Computed values

Within PBEsol, FeGa₂Ir₃ (P4/mmm) is found to have a min. optical phonon freq. at Γ (imag. as negative) of 63.62 cm⁻¹.
Within rVV10, ordered Ba₀.₂₅Ca₀.₇₅Al₂ (R3m) is found to have a D(E) averaged from about 0.4 eV below to about 0.4 eV above E_F of 0.519 states/eV per atom.
Within MACE-MPA-0 (machine-learned potential), Ni₂Ta (Fmmm) is found to have an atomic volume of 13.4 Å3/atom. Experiment gives Ni2Ta (I4/mmm) a volume of 13.23 Å³/atom (diffraction).
Within PBEsol, a neutral Sb antisite on the In site (site 1 of 3) in ordered In₀.₇₅Al₀.₂₅Sb (P3m1) (supercell size: 32 atoms, reference: pure elements) (remark: doubtful) is found to have a defect formation energy of 1.20 eV.
The (11-20) surface of Cl₆Mn₂Pb (P-31m) (9.7 Å slab) was studied in LDA, where its conduction band minimum below the vacuum level equals 4.40 eV.
Substitutional Gd on the Cd site in NaCl-type cadmium sulfide (site fraction 1/16) was studied in r2SCAN (remark: doubtful), where its total spin moment m_s of the cell equals 7.776 μB and its maximum spin magnetic moment on a single atom equals 6.989 μB.
Substitutional Cd on the Al site (site 3 of 5) in Al₁₂Ga₃Zn (P4/mmm) (site fraction 1/24) was studied in HSE06, where its substitution energy E_sub equals 0.48 eV.
Within PBEsol, substitutional Se on the O site (site 3 of 3) in Ca₆FO₅ (C2/m) (site fraction 1/15) is found to have a D(E) averaged from about 0.4 eV below to about 0.4 eV above E_F of 0.204 states/eV per atom.
Within r2SCAN, a neutral Ag-on-Au antisite (next to 8 Au and 4 Cu) in Au5Ag2Cu (C2/m) (32-atom cell) is found to have a D(E) averaged from about 0.4 eV below to about 0.4 eV above E_F of 0.273 states/eV per atom.
Substitutional Cu on the Mg site (site 1 of 2) in GeMg₂N₄Sn (Pc) (25% Cu substitution) was studied in PBEsol+D3(BJ), where its total spin moment m_s of the cell equals 1 μB and its maximum spin magnetic moment on a single atom equals 0.456 μB.
Within r2SCAN, substitutional Ga on the Zn site (site 2 of 2) in BeO₄Zn₃ (Pmn2₁) (site fraction 1/12) is found to have a substitution energy E_sub of 0.58 eV.
Within r2SCAN, GeNiTi half-Heusler is found to have a hole effective mass (harmonic mean over directions) of 0.799 mₑ.
Within r2SCAN, CuGe₂Mg₂Ni (Ibam) is found to have a formation energy per atom of -0.26 eV/atom.
Within r2SCAN, the (11-20) surface of BaLiP (P6₃/mmc) (6.7 Å slab) is found to have a γ_surf of 0.85 J/m2.
Within r2SCAN+D3(BJ)+SOC, Sb substituting for Se in MgCd3SeTe3 (Amm2) (1 in 4) (remark: doubtful: it includes the strain energy of another functional's geometry) is found to have a substitution energy E_sub of 2.15 eV.
The (110) surface of AlCuPtZr (F-43m) (8.9 Å slab) was studied in r2SCAN, where its average nearest-neighbor distance ⟨d_NN⟩ equals 2.616 Å, its geometric slab thickness excluding atomic radii equals 7.069 Å and its shortest interatomic distance equals 2.547 Å.
Ga substituting for In in CuInBrI3 (P1) (1 in 5) was studied in vdW-DF3-opt1 (remark: doubtful: it includes the strain energy of another functional's geometry), where its substitution energy E_sub equals -0.01 eV.
Substitutional Ru on the Ta site in PdS₆Ta₂ (C2/m) (site fraction 1/6) was studied in rVV10, where its substitution energy E_sub equals 3.13 eV.
Within HSE06, substitutional Si on the Al site in AlIn₂N₄Sc (R3m) (site fraction 1/4) is found to have a calculated widest DOS gap near the Fermi level E_F of 1.917 eV and a calculated HOMO-LUMO gap of 0.000 eV.
Within HSE06, Au₃Sb (Pmmn) is found to have a D(E) averaged from about 0.4 eV below to about 0.4 eV above E_F of 0.279 states/eV per atom.
Substitutional Au on the Ru site (site 3 of 5) in IrRu₉ (P-6m2) (2.78% Au substitution) was studied in LDA (remark: doubtful: the average over energy may be far from the value at the Fermi level itself, and can even change the other way), where its D(E) averaged from about 0.4 eV below to about 0.4 eV above E_F equals 0.869 states/eV per atom.
Within MACE-MPA-0 (machine-learned potential), MnNSiY (P4/nmm) is found to have a min. optical phonon freq. at Γ (imag. as negative) of 119.0 cm⁻¹.
The (11-20) surface of F₂NiPt (R-3m) (4.2 Å slab) was studied in HSE12 (remark: doubtful: a missing or small moment may come from starting with too little spin, or none), where its net magnetic moment μ equals 0.50 μB per atom.
Within PBEsol+DMFT, a neutral P vacancy defect (site 1 of 2) in FeMn₃P₂ (Pmc2₁) (24-atom supercell) is found to have a largest screened d-shell local moment in the paramagnetic phase of 2.873 μB and a maximum instantaneous local moment of a d shell of 3.206 μB.
Bi substituting for Mo (site 2 of 3) in WMo3S7Te (Pm) (1 in 12) was studied in r2SCAN+D3(BJ) (remark: doubtful: the moment doesn't fit the electron count, so bands are partly filled on this k-mesh), where its total spin moment m_s of the cell equals 0.783 μB and its maximum spin magnetic moment on a single atom equals 0.113 μB.
K2TaNbO6 (Imm2) was studied in HSE06, where its calculated widest DOS gap near the Fermi level E_F equals 3.445 eV and its calculated HOMO-LUMO gap equals 3.445 eV. As measured, KTa0.5Nb0.5O3 (alloy) has a band gap of 3.6 eV.
Substitutional Na on the Ca site in CaHfPd₆ (P4/mmm) (site fraction 1/4) was studied in r2SCAN+SOC (remark: doubtful: it includes the strain energy of another functional's geometry), where its substitution energy E_sub equals 2.02 eV.
Within PBEsol, the (110) surface of RuTaV₂ (F-43m) (4.3 Å slab) (remark: doubtful) is found to have a D(E) averaged from about 0.2 eV below to about 0.2 eV above E_F of 1.055 states/eV per atom.
The neutral W self-interstitial in Br₅ClCs₂W (I4mm) (supercell size: 36 atoms, reference: pure elements) was studied in rev-vdW-DF2 (remark: doubtful: it includes the strain energy of another functional's geometry), where its defect formation energy equals 3.04 eV.
The (11-20) surface of CsLuTe₂ (R-3m) (4.4 Å slab) was studied in r2SCAN+SOC, where its ionization potential (IP) equals 4.89 eV.
Within HSE06+D3, a sheet of LiH2N (C2/c) (2 layers) is found to have a thickness d from the bottommost to the topmost atom of 8.607 Å and a mean interlayer spacing ⟨d⟩ of 5.217 Å.
The (11-20) surface of CaGe₃V (P6₃/mmc) (12.3 Å slab) was studied in HSE06, where its D(E) averaged from about 0.2 eV below to about 0.2 eV above E_F equals 0.341 states/eV per atom.